Computed values

hafnium zirconate (HfZrO4) [P-4m2, tetragonal]
functional: HSE06@PBE
calculated band gap: 6.29 eV

thortveitite-type indium digermanate
functional: mBJ
calculated band gap: 3.97 eV
experiment: band gap = 4.43 eV

rock-salt lead monosulfide, under biaxial strain of +1% in the (001) plane
functional: GW (G₀W₀@PBE)
calculated band gap: 0.87 eV
experiment: unstrained PbS (Fm-3m): band gap = 0.41 eV (powder, diffuse reflectance)

Zr3TiN4 [Pm-3m, cubic]
functional: HSEsol
calculated band gap: 0.00 eV

TiTa2C3 [Cmcm, orthorhombic]
functional: DFT (PBE)
calculated band gap: 0.00 eV

indium gallium zinc oxide (InGaZnO4) [R3m, rhombohedral], uniaxial strain ∥ [11-20]: -3%
functional: WC
calculated band gap: 1.06 eV
experiment: unstrained InGaZnO4 (R-3m): band gap = 3.27 eV (powder, optical gap)

Hf3ZrSe8, two-dimensional crystal, uniaxially strained by +1.5% along a shortest lattice vector
functional: HSE03
calculated band gap: 1.10 eV

ScGaO3 [R32, rhombohedral], in the ScAlO3 lattice
functional: DFT-LDA
calculated band gap: 4.04 eV